Formula; Space group; System; Functional; Remark; Result; experiment
HfZrNb3CN4; Imm2; -; SevenNet-0 (machine-learned potential); -; maximum zone-centre phonon frequency ω_max of the modelled cell 518.3 cm-1; -
alpha-B2Mo; -; (11-20) slab, 7.6 Å thick film; LDA; -; mean density of states in a window of roughly ±0.2 eV centred on EF 0.650 states/eV per atom; -
AsGa2InSb2; P3m1, no. 156; (11-20) slab, 6.6 Å thick film; SevenNet-l3i5 (machine-learned potential); -; surface energy σ 0.3 J/m^2; -
As4BaIn4Sr; P-3m1, no. 164; neutral interstitial Li atom, relative to the pure elements, supercell of 30 atoms; GGA-PBE; doubtful; formation energy E_f 0.2 eV; -
ordered Sn0.5Ge0.5Se; P2_1/m, no. 11; 2D sheet, 2L; rev-vdW-DF2; -; E_vac − E_VBM 4.9 eV; -
diamond-cubic Ge; Fd-3m, no. 227; -; LDA; -; V/N 23 Å3/atom; volume 22.63 Å³/atom (298 K, diffraction)
orthorhombic BLaO3; -; (0 1 0) slab, 5.1 Å thick film; GGA-PBEsol; -; computed VBM–CBM gap 3.6 eV; -
S3Sb2; R-3m, no. 166; As substituting for S (6-fold site), 1-in-21 doping, with -0.5% equibiaxial strain parallel to (0001); PBE+D3; -; substitution energy E_sub 1.2 eV; -
CGeSi2; Cm, no. 8; N substituting for C (site 1 of 2), N doping level: 12.5%; GGA-PBEsol; -; "lattice parameter along the a axis 11.39 Å; length of lattice vector b 3.447 Å; unit cell dimension c 6.132 Å; average of the 4 shortest interatomic distances from the doping site 2.061 Å; ΔV_atom/V_atom 0.405 %"; -
CuO; P4_2/mmc, no. 131; (1 0 1) slab, 10.1 Å thick film; GGA-PBE; -; electron work function 5.0 eV; CuO (tenorite, C2/c): work function 5.3 eV
ordered ZrSe1.5S0.5; -; 2D sheet; GGA-PBE; -; "mean nearest-neighbour distance 2.650 Å; thickness excluding van der Waals radii 3.209 Å; lattice parameter along the a axis 7.539 Å; mean S–neighbor distance (3 nearest neighbors) 2.579 Å; mean Se–neighbor distance (3 nearest neighbors) 2.704 Å"; -
rock-salt KCl; Fm-3m; Cs substituting for K, 1 in 16; GGA-PBEsol; -; "computed maximum bandgap in the neighbourhood of the Fermi energy 5.029 eV; computed HOMO-LUMO gap 5.029 eV"; undoped KCl (Fm-3m): band gap 8.5 eV
ordered W0.75Mo0.25O3; P4, no. 75; N substituting for O (site 6 of 6), 1 out of 24; GGA-PBE; -; "net magnetic moment of the simulation cell (spin only) 1 μ_B; maximum local spin moment 0.417 μ_B"; -
diaspore (HAlO2); Pnma; (010) surface, 4.3 Å film; HSE06@PBE; -; computed VBM–CBM gap 5.8 eV; -
AlBP2; P-4m2, no. 115; -; LDA; -; "ρ 2.691 g cm⁻³; mean nearest-neighbour distance 2.096 Å; mean B–neighbor distance (4 nearest neighbors) 2.030 Å; mean Al–neighbor distance (4 nearest neighbors) 2.297 Å"; -
rock-salt LaSe; Fm-3m; (001) surface, 15.3 Å film; PBE+SOC; -; electron work function 2.5 eV; -